monoclinic Pb3Se2Te (No. 15); GGA-PBE; mean atomic volume 31.8 Å³/atom
MgCdSe2 (P3m1); LDA; mean atomic volume 26.4 Å³/atom
C54-titanium disilicide, under 2.5 GPa pressure; r²SCAN; mean atomic volume 13.8 Å³/atom [experiment: TiSi2 (Fddd) at ambient pressure: volume = 14.14 Å³/atom (diffraction)]
monoclinic GeSiO4 (No. 5), -0.75% biaxial strain parallel to (001); GGA-PBE; mean atomic volume 15.9 Å³/atom
tetragonal HfZr2NbO8 (No. 115), +1.5% biaxial strain parallel to (001); PET-OMAD-S (machine-learned potential); mean atomic volume 11.1 Å³/atom
Cu2ZnGeTe4 (I-4), -1.6% biaxial strain in the (001) plane; GGA-PBEsol; mean atomic volume 26.2 Å³/atom
tetragonal TiVO4 (No. 119), +3.6% biaxial strain parallel to (001); PET-OMat-S (machine-learned potential); mean atomic volume 11.9 Å³/atom
HgZn2S3 (P3m1), +1% biaxial strain in the (0001) plane; Stillinger-Weber (force field); mean atomic volume 21.7 Å³/atom
tetragonal Nb4FeGeSi2 (No. 140); GGA-PBE; mean atomic volume 15.6 Å³/atom
orthorhombic Ti2CN (No. 59); GFN1-xTB (tight binding); mean atomic volume 9.5 Å³/atom
monoclinic Hg2ZnSe3 (No. 5); PBE+D3(BJ); mean atomic volume 24.3 Å³/atom
cubic Ca2OsH6 (No. 225); PET-OMAD-S (machine-learned potential); mean atomic volume 10.1 Å³/atom
monoclinic ReMoO5 (No. 9), +1% biaxial strain parallel to (100); GGA-PBE; mean atomic volume 12.0 Å³/atom
tetragonal Nb2CN (No. 123), uniaxially strained by +4.5% along [100]; GGA-PBE; mean atomic volume 11.2 Å³/atom
14H-carborundum; Tersoff (force field); mean atomic volume 10.1 Å³/atom [experiment: volume = 10.35 Å³/atom (diffraction)]
trigonal Al2NP (No. 156), -1% biaxial strain parallel to (0001); LDA; mean atomic volume 14.4 Å³/atom
Ge7Si (P3m1); LDA; mean atomic volume 21.5 Å³/atom
tetragonal TiNb2CN2 (No. 107), uniaxially strained by -1.6% along [001]; PET-OMat-S (machine-learned potential); mean atomic volume 10.7 Å³/atom
SnSb (F-43m); GGA-PBE; mean atomic volume 41.3 Å³/atom [experiment: SnSb (Fm-3m): volume = 28.79 Å³/atom (diffraction)]
tetragonal ScCo4Al8 (No. 139); GGA-PBEsol; mean atomic volume 13.5 Å³/atom
orthorhombic CdSn5Se6 (No. 35); LDA; mean atomic volume 25.8 Å³/atom
cubic trimolybdenum heptaantimonide (No. 229), uniaxially strained by +1% along [111]; GGA-PBEsol; mean atomic volume 21.8 Å³/atom
rock-salt silver(I) bromide (No. 225), under 3 GPa pressure; GFN1-xTB (tight binding); mean atomic volume 23.9 Å³/atom [experiment: AgBr (Fm-3m) at ambient pressure: volume = 24.04 Å³/atom (diffraction)]
hcp elemental tin; GGA-PBE; mean atomic volume 27.7 Å³/atom [experiment: Sn (I41/amd): volume = 27.05 Å³/atom (diffraction)]